DFT results

CuCrTe2 in R-3m; TM; computed band gap 0.0 eV
MgV2O5 in Cmcm, +1.12% shear strain between [001] and [100]; DFT-PBEsol; computed band gap 0.6 eV
CuInGeS4 in I-4; DFT-r2SCAN; computed band gap 1.6 eV
W3As4 in I4/mmm; DFT-HSE06; computed band gap 0.0 eV
Ti7Co in Pm-3; N12-SX; computed band gap 0.0 eV
CrTi2HfC2N2 in Cm, Cm site ordering, fraction of unlike pairs = 29%; DFT-HSE06; computed band gap 0.0 eV
MoSeTe in P1; DFT (LDA); computed band gap 0.0 eV
CaOF in C2/m; PBEsol+D3; computed band gap 3.7 eV
CdPb3SSe3 in Immm, Imm2 order with 42% unlike pairs; rMGGAC; computed band gap 0.6 eV
KSrHgSb in P-43m; DFT-HSE06; computed band gap 1.4 eV
FeNi5 in Cmmm; MGGAC; computed band gap 0.0 eV
CsRb2CoO4 in I-4m2; PBE0; computed band gap 1.9 eV
SrH2F4 in Fddd, on the lattice of CaH2F4; DFT-PBEsol; computed band gap 8.1 eV
SnO in Pmn21; GAM; computed band gap 1.5 eV [experiment: SnO (P4/nmm): band gap 0.7 eV (indirect, optical absorption)]
Cu3BiSe4 in C2/m; DFT-HSE06; computed band gap 0.0 eV
WO3 in P4/nmm, +0.75% shear strain between [001] and [100]; DFT-HSE06; computed band gap 1.7 eV [experiment: unstrained WO3 (phase not stated): band gap 2.7 eV (indirect, approximate)]
In3Al2As3Sb2 in Imm2; DFT-HSE06; computed band gap 0.8 eV
Re3Ir in Pm-3m, biaxially strained by -1% in the (001) plane; HSE12; computed band gap 0.0 eV
Rh2O3(III)-type In2O3; GAM; computed band gap 1.4 eV [experiment: In2O3 (Ia-3): band gap 2.8 eV (indirect)]
PdFe2Te4 in C2/m, parallel (FM) spin order; AM05; computed band gap 0.0 eV
Ti4PdPtNi2Si4 in Pm; DFT-HSE06; computed band gap 1.0 eV
3R-TaS2, biaxially strained by +1% in the (0001) plane; HSE06+D3(BJ); computed band gap 0.0 eV
Sn4SSe3 in C2/m, -0.8% [001] uniaxial strain; DFT-HSE06; computed band gap 0.0 eV [experiment: unstrained Sn4SSe3 (alloy, Pnma): band gap 0.94 eV (300 K)]
C18H10Cl2O2S2 in P-1, at a pressure of 2 GPa; r2SCANh; computed band gap 1.9 eV [experiment: C18H10Cl2O2S2 (P-1) at ambient pressure: optical gap 2.08 eV (295 K, optical spectroscopy)]